We ran r2SCANh on Sn₇SbO₁₆ [#71] and found that its V/N is 12.2 Å3/atom.
When interstitial He in delafossite CuRhO2 [R-3m] is calculated with DFT (r2SCAN), the change in total magnetic moment of the cell on adding one He atom is 0.00 μ_B.
We ran the study of a defect (r2SCAN+rVV10, against HSE06's band edges) on interstitial Ga in CdGaSbTe [R3m] and found that its defect formation energy at mid-gap under the most favorable growth conditions is 1.14 eV and its ΔEf of the interstitial (EF at mid-gap, μ of the pure element) is 1.14 eV.
We ran DFT (r2SCAN) on the (101̄1) AlFe₈TaZr₂ surface [#160] and found that its r²SCAN adsorption energy E_ads of molecularly adsorbed NH₃ is -1.01 eV.
We ran hybrid DFT (HSE06) on ScTe₅ [#63] and found that its V/N is 35.6 Å3/atom.
When AgPN₂ [#122] is calculated with r2SCAN+rVV10, the shear modulus of elasticity is 88 GPa and the modulus of elasticity in tension is 231 GPa.
In the lab, ThP (Fm-3m) shows a volume of 24.69 Å³/atom (diffraction). We ran DFT (r2SCAN) on ThP [Fm-3m] and found that its V/N is 25.3 Å3/atom.
When In₃PdSr₂ [#8] is calculated with DFT (r2SCAN), the ρ_calc is 6.26 g cm⁻³, the E_compound − E_competing phases is 23 meV atom⁻¹, the cohesive energy Ec is 3.13 eV per atom and the electronic DOS g(EF) is 0.31 per eV per atom.
We ran DFT (r2SCAN) on ZnGeO₃ ilmenite and found that its V/N is 9.9 Å3/atom.
When Cd2Sb2O7 [Fd-3m] is calculated with derived from a search for surface states (r2SCAN) (remark: a learned potential puts a cut that couldn't be used 0.14 J/m² lower), the surface-to-bulk band gap ratio (semilocal DFT) is 0.00 %.
When the (411) Co₈Fe surface [#139] is calculated with DFT (r2SCAN), the surface formation energy is 2.64 J/m2.
We ran a hydrogen-like model (on r2SCAN's band mass) on a magnesium atom occupying a gallium lattice site in Al₃GaP₄ [#215] (remark: a hydrogen-like estimate) and found that its acceptor level position above Ev is 0.12 eV and its ionisation energy of the defect's deepest level with respect to the closer band edge is 0.12 eV.
We ran r2SCAN0 on ZrHf₇O₁₆ [#225] and found that its net magnetization is 0.00 μB/atom.
We ran DFT-PBEsol on Ni2HfSi [Pnma] and found that its ρ_calc is 10.16 g cm⁻³, its E_compound − E_competing phases is 50 meV atom⁻¹ and its electronic DOS g(EF) is 0.49 per eV per atom.
We ran DFT (r2SCAN) on the (201) KTP-type KSnO₅As surface and found that its surface formation energy is 0.94 J/m2.
When the (10-11) surface of Pd3Se2 [R32] is calculated with DFT (r2SCAN), the Ead of O using r²SCAN is 2.152 eV, the ΔE_OOH* (r2SCAN) is 4.12 eV and the r²SCAN adsorption energy difference ΔE_O − ΔE_OOH is -1.97 eV.
When CuBC₄N₄ [#215] is calculated with hybrid DFT (HSE06), the computed band gap is 4.82 eV.
As measured, Ti2CuS4 (Fd-3m) has a volume of 17.89 Å³/atom (293 K, diffraction). When cubic Ti₂CuS₄ is calculated with DFT-PBEsol, the V/N is 17.2 Å3/atom.
We ran r2SCAN+rVV10 on Sn₃AgCs [#107] and found that its E_f is -0.17 eV per atom.
We ran r2SCAN+DMFT at 600 K with a fixed double counting on AlAuTi [#194] (double counting: fixed, kelvin: 600) and found that its spectral weight on magnetic ions normalised to the total at the poorer edge of the DMFT energy gap, assigned 0 if there is no gap or a broad band sets it is 0.00 %.
When HfSc₂O₅ [#36] is calculated with hybrid DFT (HSE06), the computed band gap is 6.50 eV.
We ran DFT (r2SCAN) on PtSr₂N₂ [#139] and found that its maximum local moment m_max is 0.52 μ_B, its magnetisation μ0M is 0.00 T and its lowest energy among non-FM spin configurations, referenced to FM is -82 meV per magnetic atom.
When ZnSiO₃ [#61] is calculated with DFT (r2SCAN), the net magnetization is 0.00 μB/atom.
When Pd₃Te₄ [#166] is calculated with r2SCAN+rVV10, the shear modulus of elasticity is 25 GPa and the modulus of elasticity in tension is 67 GPa.
We ran DFT (r2SCAN) on Be₃Nb [#166] and found that its shear modulus of elasticity is 136 GPa and its modulus of elasticity in tension is 317 GPa.
When the (001) InZnPd surface [#63] is calculated with DFT (r2SCAN), the surface formation energy is 1.08 J/m2.
When Ag₂Pd [#12] is calculated with DFT (r2SCAN), the shear modulus of elasticity is 40 GPa and the modulus of elasticity in tension is 108 GPa.
We ran r2SCANh on Al₇In₂₄YN₃₂ [#1] and found that its computed band-gap energy (incl. SOC) is 1.44 eV, its ρ_calc is 6.33 g cm⁻³ and its E_compound − E_competing phases is 65 meV atom⁻¹.
When the (201) WCs₂O₄ surface [#12] is calculated with r2SCAN+rVV10, the surface formation energy is 0.35 J/m2.
When ZnBa₂Sb₂ [#72] is calculated with a search for surface states (r2SCAN), the computed extent of unoccupied surface states into the band gap is 0.00 eV, the computed intrusion of filled surface bands into the bulk gap is 0.02 eV and the computed energy range of the band gap covered by surface states is 0.02 eV.
When WSiO₅ [#9] is calculated with DFT (r2SCAN), the E_f is -2.57 eV per atom.
When the (010) wolframite-type NbScO₄ surface [#13] is calculated with DFT (r2SCAN), the surface formation energy is 0.96 J/m2.